Computed values

NaAgTe [F-43m, #216]; AK13; mean clamped-ion dielectric constant 5.799; mean long-wavelength refractive index 2.408; linear birefringence (e-ray index minus o-ray index) 0.000
MnRh2Sn [I4/mmm]; HSE06 hybrid DFT; calculated energy band gap 0.0 eV
Nb2WSi6 [C222, #21]; HSE06 hybrid DFT; N(E) within ~0.2 eV of EF 0.205 states/eV per atom
Mg3HgZn2Te6 [P3m1, #156]; HSE06 hybrid DFT; lattice parameter along the a axis 4.497 Å; cell length c 22.22 Å; ρ 4.991 g/cm³; avg. NN distance rNN 2.737 Å
AsVO4 [I41/amd]; HSE06 hybrid DFT (remark: doubtful: it includes the strain energy of another functional's geometry); E_f -1.6 eV per atom
Ag2ZnIn [R3m]; DFT (PBEsol); electron-phonon resistivity at 300 K 9 μΩ·cm
zinc-blende magnesium selenide; SOGGA11; mean clamped-ion dielectric constant 4.423; mean long-wavelength refractive index 2.103; linear birefringence (e-ray index minus o-ray index) 0.000 [measured: MgSe (rock salt, Fm-3m): electronic permittivity 5.9, refractive index 2.44 (at 589 nm)]
Sr5Ca3N4Se [Cm, #8]; HSE06 hybrid DFT (remark: doubtful: the cell and its end members may not have kept one structure); mixing enthalpy with respect to F-43m Ca8N4Se and F-43m Sr8N4Se -11.55 meV/atom
NbW2S4Te2 [Cm, #8], at a pressure of 3 GPa; rVV10 (remark: without LO-TO splitting); highest optical phonon frequency at Γ 380 1/cm
CaSnSe2 [R-3m, #166]; PET-OMAD-S (machine-learned potential); cell volume per atom 26 A^3/atom
Al2PBi [I-42d, #122], uniaxially strained by +1.5% along [001]; PBEsol on HSE06 bands+SOC (remark: doubtful); electron mobility averaged over all directions at 300 K 447.3 cm² V⁻¹ s⁻¹; electron mobility μe in the loading direction at T = 300 K 375.9 cm² V⁻¹ s⁻¹; average electron mobility perpendicular to the stress at 300 K 482.9 cm² V⁻¹ s⁻¹; hole mobility μh at 300 K (averaged over directions) 191.4 cm² V⁻¹ s⁻¹; average μh normal to the stress axis at 300 K 160.2 cm² V⁻¹ s⁻¹
RhCu [Pm-3m, #221]; MACE-MPA-0 (machine-learned potential); cell volume per atom 13 A^3/atom
ordered Ge0.2Sn0.8S [R-3m, #166]; r2SCAN meta-GGA; calculated energy band gap 0.0 eV
HgS (mercury(II) sulfide) [P6_3mc, #186]; HSE06 hybrid DFT; calculated energy band gap 0.4 eV [measured: HgS (P3221): band gap 2.0 eV]
Sn2Pb4SiO8 [I-4m2, #119]; SOGGA11; mean clamped-ion dielectric constant 5.255; mean long-wavelength refractive index 2.292; linear birefringence (e-ray index minus o-ray index) -0.066
InAl5As3P3 [P3m1, #156]; r2SCAN meta-GGA; ρ 3.487 g/cm³; avg. NN distance rNN 2.414 Å; lattice parameter along the a axis 3.990 Å; cell length c 19.60 Å; avg. NN distance at the P site (4 neighbors) 2.408 Å
BAlAs2 [Pmm2, #25], (001)-plane biaxial strain: -3%; DFT (PBEsol); cell volume per atom 17 A^3/atom
Ga2Al4P3As3 [P3m1, #156]; DFT-LDA (remark: doubtful: it includes the strain energy of another functional's geometry); E_f -0.5 eV per atom
Ta2Ru3In [P4/mmm, #123]; HISS+SOC; calculated energy band gap 0.0 eV
Bi2S2Se [Immm, #71]; TASK; electron effective mass 0.21 m₀
Ba2N2F [C2/c, #15]; HSE06 hybrid DFT; E_f -1.5 eV per atom
LaNi2Si2 [I4/mmm]; LDA+U; N(E) within ~0.4 eV of EF 0.791 states/eV per atom
VIr [I4_1/amd, #141], at the lattice parameters of TaIr; HISS; calculated energy band gap 0.0 eV
ordered Ba0.5Sr0.5AgAs [P-3m1, #164]; PET-MAD-S 1.6+D3(BJ) (machine-learned potential); cell volume per atom 26 A^3/atom